DFT results

At the WC level, NiPd (R-3m) shows a magnetic moment of 0.51 μB/atom.
At the PBE level, Be5O6Zn (Cm) (-1% (001) biaxial strain) shows an energy relative to the unstrained cell of 2.255 meV/atom and a mean in-plane stress, positive in tension of -4.351 GPa.
According to r2SCAN, Ba2O9SrTi3 (Cmmm) (at p = 16 GPa) has an electron effective mass of 0.58 m_e.
According to PBE, D022 Ga3Nb (at p = 5 GPa) has a density of states within about 0.2 eV of the Fermi level of 0.158 states/eV per atom and a mean Fermi velocity of 3.486 10⁵ m/s.
According to PBE, beta-cristobalite SiO2 (I-42d) (+1.5% biaxial strain in the (001) plane) has a strain normal to the (001) plane of -0.511 %.
At the r2SCAN level, CrLi5O8Si2 (C2) shows a calculated gap between filled and empty bands at the mesh's k-points, which can be wider than the band gap (0 if under 0.1 eV) of 0.68 eV.
According to PBEsol, ordered In0.5Ga0.5N (P3m1) (+4.5% (0001) biaxial strain) has a calculated band gap of 0.19 eV. In experiments on In0.5Ga0.5N (alloy, wurtzite, P63mc), the band gap is 1.75 eV (film, 295 K, optical absorption).
According to HSE06@PBE, NaO3P (R3m) (lattice fixed to that of AgPO3) has a calculated band gap of 4.56 eV.
According to rVV10, Ge3S2SeSn3Te3 (Cm) has a lattice constant a of 7.336 Å, a lattice constant b of 12.71 Å, a lattice constant c of 7.709 Å, a density of 5.359 g/cm³, a mean distance to the nearest neighbour of 2.831 Å and a β of the conventional cell of 108.5 °.
At the PBEsol level, I2Mg4NSb (I-4m2) shows a density of 4.331 g/cm³, a mean distance to the nearest neighbour of 2.509 Å, a lattice constant a of 5.555 Å, a lattice constant c of 12.09 Å and a mean distance from the I site to its 4 nearest neighbours of 2.876 Å.
According to PBEsol, Nb (Im-3m) has a density of states at the Fermi level of 1.456 states/eV per atom and a mean Fermi velocity of 6.028 10⁵ m/s.
According to vdW-DF-C09, α-CsCl (Pm-3m) has a volume of 31.7 Å³/atom. When it is measured, the volume is 35.04 Å³/atom (diffraction).
According to PBE, a sheet of Al2SeS (+1% biaxial strain in its plane) has a lowest optical phonon at the zone centre (negative if imaginary) of 73.14 cm⁻¹.
According to MACE-MPA-0 (machine-learned potential), Cu5Mg3S7Se (P3m1) has a lowest optical phonon at the zone centre (negative if imaginary) of 20.47 cm⁻¹.
At the r2SCAN level, In2Si2O7 (C2/m) shows an electron effective mass of 0.38 m_e.
According to MACE-MPA-0 (machine-learned potential), CMoSZr (P-6m2) (remark: without LO-TO splitting) has a highest zone-center phonon of 421 cm-1.